With a Pourbaix diagram (r2SCAN+rVV10, with tabulated energies of ions and oxides), we obtain for AuGaSe2 in Ibam a maximum fraction of atoms other than O and H dissolved or released as gas at pH 1 between −0.7 and 0.7 V of 75 %, a volume of oxygen-bearing solid products relative to the original volume at the maximum Pourbaix decomposition energy (pH 1, −0.7 to 0.7 V) of 0.0 and a maximum Pourbaix decomposition energy at pH 1 from −0.7 to 0.7 V of 0.68 eV/atom. Calculations on guanajuatite (Bi2Se3) with a Pourbaix diagram (r2SCAN+rVV10, with tabulated energies of ions and oxides) yield a maximum fraction of atoms other than O and H dissolved or released as gas at pH 1 between −0.7 and 0.7 V of 100 %, a volume of oxygen-bearing solid products relative to the original volume at the maximum Pourbaix decomposition energy (pH 1, −0.7 to 0.7 V) of 0.0 and a maximum Pourbaix decomposition energy at pH 1 from −0.7 to 0.7 V of 0.71 eV/atom. With a Pourbaix diagram (r2SCAN+rVV10, with tabulated energies of ions and oxides), we obtain for CsPt2Te3 in R-3m a maximum fraction of atoms other than O and H dissolved or released as gas at pH 1 between −0.7 and 0.7 V of 67 %, a volume of oxygen-bearing solid products relative to the original volume at the maximum Pourbaix decomposition energy (pH 1, −0.7 to 0.7 V) of 0.0 and a maximum Pourbaix decomposition energy at pH 1 from −0.7 to 0.7 V of 0.55 eV/atom. With a Pourbaix diagram (r2SCAN+D4, with tabulated energies of ions and oxides), we obtain for BiSbTeSe2 in R3m a maximum fraction of atoms other than O and H dissolved or released as gas at pH 1 between −0.7 and 0.7 V of 80 %, a volume of oxygen-bearing solid products relative to the original volume at the maximum Pourbaix decomposition energy (pH 1, −0.7 to 0.7 V) of 0.5 and a maximum Pourbaix decomposition energy at pH 1 from −0.7 to 0.7 V of 0.85 eV/atom. With a Pourbaix diagram (r2SCAN, with tabulated energies of ions and oxides), we obtain for BiTaO3Se in P21/m a maximum fraction of atoms other than O and H dissolved or released as gas at pH 1 between −0.7 and 0.7 V of 33 %, a volume of oxygen-bearing solid products relative to the original volume at the maximum Pourbaix decomposition energy (pH 1, −0.7 to 0.7 V) of 0.0 and a maximum Pourbaix decomposition energy at pH 1 from −0.7 to 0.7 V of 0.51 eV/atom. Calculations on RbAg3Te2 in C2/m with a Pourbaix diagram (r2SCAN+rVV10, with tabulated energies of ions and oxides) yield a maximum fraction of atoms other than O and H dissolved or released as gas at pH 1 between −0.7 and 0.7 V of 100 %, a volume of oxygen-bearing solid products relative to the original volume at the maximum Pourbaix decomposition energy (pH 1, −0.7 to 0.7 V) of 0.0 and a maximum Pourbaix decomposition energy at pH 1 from −0.7 to 0.7 V of 0.59 eV/atom. With a Pourbaix diagram (r2SCAN, with tabulated energies of ions and oxides), we obtain for cubic perovskite KNbO3 a maximum fraction of atoms other than O and H dissolved or released as gas at pH 1 between −0.7 and 0.7 V of 50 %, a volume of oxygen-bearing solid products relative to the original volume at the maximum Pourbaix decomposition energy (pH 1, −0.7 to 0.7 V) of 0.0 and a maximum Pourbaix decomposition energy at pH 1 from −0.7 to 0.7 V of 0.43 eV/atom.